First-principles data

With PBE+D3(BJ), we obtain for B4SbP3 in P-43m (+3% biaxial strain in the (110) plane) a directionally averaged hole effective mass (harmonic mean) of 0.301 m_0.
Calculations on tetragonal Co-Cu-Al compound CoCuAl₂ in P4/mmm with MACE-MPA-0 (machine-learned potential) yield a B0 of 157 GPa.
Calculations on monoclinic NbW₂CN₂ in Pm with LDA (remark: doubtful: it includes the strain energy of another functional's geometry) yield a ΔHf of -0.64 eV per atom.
With PBEsol, we obtain for tetragonal GeGa₂S₄ in I4̄m2 a ΔHf of -0.40 eV per atom.
Calculations on tetragonal lithium bismuth oxide (LiBiO₂) in P4mm with LDA yield a ΔHf of -1.66 eV per atom.
Calculations on trigonal Zn₆S₂Se₃Te in P3m1 (applied [0001]–[11̄00] shear of +4.5%) with HSE06@PBE yield a calculated Eg^dir of 1.143 eV.
With PBEsol, we obtain for rhombohedral scandium bismuth aluminum oxide (ScBiAl₂O₆) in R32 a ΔHf of -2.71 eV per atom.
With PBE, we obtain for orthorhombic erbium manganese germanide (ErMnGe) in Pnma a lattice parameter along the a axis of 6.967 angstrom, a b-axis lattice constant of 4.109 angstrom and a c lattice constant of 7.910 angstrom. In the lab, it shows a = 6.979, b = 4.079, c = 8.091 Å (diffraction, on the paper's own axes).
With r2SCAN, we obtain for SnGe in P63/mmc a density of states N(E) averaged over approximately EF ± 0.2 eV of 0.500 states/eV per atom.
Calculations on Li3W4O12 in Im-3m with PET-OMAD-S (machine-learned potential) (remark: without LO-TO splitting) yield a highest optical phonon frequency at Γ of 880 cm⁻¹.
With HSE06, we obtain for monoclinic Sn₂GeSiO₈ in Pm a calculated electronic band gap of 3.49 eV.
With Stillinger-Weber (force field), we obtain for CdZn5S5Se in P3m1 (+2% biaxial strain in the (11-20) plane) a V/N of 21.5 Å³ per atom.